Computed values

crystal, space group, case, method, calculated bandgap energy [eV], observed
RuPb₂, No. 140, at p = 3 GPa, OFR2, 0.00, -
MgSnTe2, R-3m, -, HSE06 hybrid DFT, 0.00, -
Ti₄IrAu, No. 123, -, DFT (PBEsol), 0.00, -
ZrTiSnSe₆, No. 156, uniaxial [0001] strain of +1.5%, HSE06+D3, 0.70, -
RbNbSe₃, No. 36, "(001) in-plane biaxial strain of +2%, no out-of-plane cell relaxation", SCAN, 0.21, -
ZrMoC, No. 157, at the lattice parameters of TiMoC, HSE06 hybrid DFT, 0.00, -
BaIrNiCu, No. 160, -, HSE06 hybrid DFT, 0.00, -
HfFeGa₅, No. 123, "-3.6% [100] uniaxial strain, lateral dimensions fixed", HSE06 hybrid DFT, 0.00, -
Ti2NbRh3, P4/mmm, -, HSEsol, 0.00, -
AlBP₂, No. 160, [1-100]–[0001] shear strain: +3.6%, B3LYP, 1.73, -
NaGeCl₃, No. 161, -, HSE06 hybrid DFT, 4.75, -
Sc₂Te, No. 139, +3% isotropic strain within the (001) plane, HSE06 hybrid DFT, 0.00, -
CsRb₂BiF₆, No. 146, -, DFT-LDA, 4.65, -
BaFeO₃, No. 221, -1.5% isotropic strain within the (001) plane, LDA+U, 0.00, -
Rb2AuCuTe2, P-6m2, on the lattice of K2AuCuTe2, HSE06 hybrid DFT, 0.46, -
ordered SrTe₀.₂₅Se₀.₇₅, No. 166, -, HSE06 hybrid DFT, 2.55, -
Cu₄Zn₂Ge₂Se₅S₃, No. 1, -, GW (G₀W₀@HSE06), 1.46, -
ordered In₀.₅Ga₀.₅S, No. 160, uniaxial [0001] strain of +1%, r2SCAN+D3(BJ), 1.60, -
rock salt cesium fluoride, -, -, PBE0, 7.99, "band gap = 9.8 eV (single crystal, direct)"
Mn₅Co, No. 189, -, DFT (PBEsol), 0.00, -
MgZrN₂, No. 62, at the lattice parameters of MgTiN₂, r2SCAN meta-GGA, 1.59, -
Cu₂InGaS₄, No. 82, at the lattice parameters of Cu₂InGaSe₄, HSE06 hybrid DFT, 1.19, -
SrZnSi, No. 194, -, DFT (PBEsol), 0.00, -
BeHgMg₂Te₄, No. 160, -, GW (G₀W₀@r2SCAN), 1.90, -
Zr₅V, No. 12, -, HSE06 hybrid DFT, 0.00, -
RbNa2P, Pmmn, -, DFT (PBEsol), 0.19, -
AuSn₂In, No. 139, at the lattice parameters of AuAg₂In, DFT (PBEsol), 0.00, -
SrSnO3, Imma, +4.5% shear strain between [001] and [100], DFT (PBEsol), 1.92, unstrained SrSnO3 (Pnma): band gap = 4.1 eV
HgNi, No. 221, -, r2SCAN meta-GGA, 0.00, -
SnFBr, C2/m, -, HSE06 hybrid DFT, 3.05, -
Cs₂Y₂MgZnSe₆, No. 38, -, DD-r2SCANH, 4.05, -
RbK₂TeH, No. 123, -, DFT (PBEsol), 2.64, -